{"formula": "PtTe", "case": "2D form", "xc": "WC", "work function [eV]": 4.7}
{"formula": "CoNiAg2Cu4", "sg": "P4/nmm", "case": "2 + 2 superlattice", "xc": "SevenNet-0 (machine-learned potential)", "bulk modulus B_0 [GPa]": 124}
{"formula": "Heusler TiCo2Sn", "experiment": "saturation moment per atom 0.49 μB (full Heusler)", "xc": "LDA (VWN)", "magnetization M [μ_B/atom]": 0.5}
{"formula": "vacancy-ordered double perovskite Rb2SnCl6", "sg": "Fm-3m", "experiment": "optical gap 4.42 eV (powder, diffuse reflectance)", "xc": "HSE03", "calculated band gap [eV]": 3.6}
{"formula": "ZnCdSeTe", "sg": "P-4m2", "case": "4 + 4 superlattice", "xc": "Stillinger-Weber (force field)", "volume per atom [A^3/atom]": 28}
{"formula": "HfZr2MoC2N2", "sg": "Cm", "case": "(1+1) SL", "xc": "MACE-MPA-0 (machine-learned potential)", "modulus of rigidity (Hill average) [GPa]": 97.19, "E_VRH [GPa]": 251.2, "maximum phonon frequency at Γ (simulation cell) [cm^-1]": 454.2, "ν (Hill average)": 0.292, "v_L (polycrystal) [km s⁻¹]": 6.193, "transverse sound velocity v_t of the polycrystalline aggregate [km s⁻¹]": 3.354}
{"formula": "VTe2", "case": "2D form, bilayer, parallel stacking, Te above subsurface Te", "xc": "PBE+D3(BJ)", "unit cell dimension a [Å]": 3.529, "mean nearest-neighbour distance [Å]": 2.673, "separation of the outermost nuclei along the surface normal [Å]": 9.974, "center-to-center interlayer distance [Å]": 6.488}
{"formula": "ZrSSe", "case": "2D form, parallel-stacked bilayer, Se on top of Se", "xc": "PBE+D3(BJ)", "E_vac − E_CBM [eV]": 5.2}
{"formula": "LiLaCdAs2", "sg": "Pmmm", "xc": "r²SCAN", "mean density of states in a window of roughly ±0.4 eV centred on E_F [states/eV per atom]": 0.300}
{"formula": "NaLiSe2", "sg": "P63/mmc", "xc": "PBE+D3(BJ)", "hole effective mass (harmonic mean over directions) [m_0]": 0.648}
{"formula": "CoPtSi2", "sg": "P4mm", "xc": "GGA-PBEsol", "E_form [eV/atom]": -0.6}
{"formula": "In2SeS", "case": "sheet, two layers, turned 180°, S over Se", "xc": "PBE+D3(BJ)", "interlayer binding energy E_b of the two sheets [J m⁻²]": 0.187}
{"formula": "Pd2SiGe", "sg": "P21/c", "case": "(2+2) SL", "xc": "GGA-PBEsol", "average distance between Ge and its 8 nearest neighbours [Å]": 2.653, "average distance between Si and its 8 nearest neighbours [Å]": 2.575}
{"formula": "PbHfO3", "sg": "P4mm", "xc": "GGA-PBEsol", "m_e* [m_0]": 0.31}
{"formula": "PdBr2", "sg": "C2/c", "xc": "DFT-LDA", "calculated band gap [eV]": 0.4}
{"formula": "NbWCN", "sg": "Pmm2", "xc": "r²SCAN", "mean density of states in a window of roughly ±0.4 eV centred on E_F [states/eV per atom]": 0.132}
{"formula": "MgCl2", "case": "sheet, two layers, parallel, Cl over Cl", "xc": "PBE+D3(BJ)", "unit cell dimension a [Å]": 3.622, "mean nearest-neighbour distance [Å]": 2.506, "separation of the outermost nuclei along the surface normal [Å]": 9.164, "center-to-center interlayer distance [Å]": 6.399}
{"formula": "InGaSb2", "sg": "P3m1", "case": "(4+4) SL", "xc": "PET-OMat-S (machine-learned potential)", "E_form [eV/atom]": -0.1}
{"formula": "ScAlO3", "sg": "Cm", "xc": "GGA-PBEsol", "hole effective mass (harmonic mean over directions) [m_0]": 3.247}
{"formula": "WSSe", "case": "2D form, bilayer, 0° twist, S atop W", "xc": "HSE06@PBE", "calculated minimum vertical band gap [eV]": 1.793}
{"formula": "InTe", "case": "2D form", "xc": "DFT-LDA", "E_vac − E_CBM [eV]": 4.0}
{"formula": "Ca3Pb", "sg": "Pm-3m", "xc": "r²SCAN", "volume per atom [A^3/atom]": 32}
{"formula": "Fe4MnPtPd2", "sg": "Pmmm", "case": "2 + 2 superlattice", "xc": "GGA-PBE", "mean density of states in a window of roughly ±0.4 eV centred on E_F [states/eV per atom]": 1.055, "spin polarisation in the vicinity of the Fermi level [%]": -31.61, "largest on-site spin moment [μB]": 3.039}
{"formula": "Y2Ir2MgAl", "sg": "Pmma", "case": "(2+2) SL", "xc": "rev-vdW-DF2", "remark": "doubtful: it includes the strain energy of another functional's geometry", "E_form [eV/atom]": -0.7}